First-principles data

perturbation theory (r2SCAN) gives ZrBr2 [P63/mmc, #194] (temperature: 900, bands: hse06, carriers: holes, doping: 19) an electronic relative permittivity εel provided to AMSET of 9.2. r²SCAN gives alpha-PbO2-type SnO2 (temperature: 300, grain: 20) a lattice thermal conductivity along [001] at 300 K obtained by solving the BTE with r2SCAN force constants of 31.33 W/(m K). Measurements on SnO2 (P42/mnm) find a thermal conductivity of 98 W/(m K) (along c, 300 K). r2SCAN+rVV10 gives an Ag2GaVO2(AsO4)2(010) slab [Pna21, #33] a surface formation energy of 0.78 J m⁻². r²SCAN predicts that TiCo4In11 [P2/m] has a bulk modulus B of 84 GPa. r²SCAN gives a NaSc2AsS2(11-20) slab [R3m, #160] a surface formation energy of 0.97 J m⁻². r2SCANh predicts that Na2AgAuS2 [C2/m, #12] has a calculated band gap Eg of 2.82 eV. a learned potential, quasi-harmonic to first order, on a structure that the potential relaxed and DFT didn't gives MnAl2Te4 [I-4, #82] an average linear thermal expansion coefficient at 300 K (machine-learning potential) of 7.0 ppm/°C, a mean linear thermal expansion coefficient from 300 to 1000 K predicted by a machine-learning potential of 7.4 ppm/°C, a Grüneisen γ (300 K, ML potential) of 0.56, a constant-volume temperature derivative of pressure at 300 K from a machine-learned force field of 0.70 MPa/K, a linear thermal expansion coefficient along the a axis at 300 K from a machine-learning potential of 9.5 ppm/°C and a coefficient of thermal expansion in the b direction at 300 K calculated with a machine learning interatomic potential of 9.5 ppm/°C. r²SCAN gives CaScO2 [Fd-3m] a transparency bandwidth above the lowest plasmon energy of 3.08 eV, a spectral width of the hyperbolic region of 0.00 eV, a C*ab of 52, a lightness L* of 90, an a* (+ red, − green) of -9 and a colour coordinate b* of 51.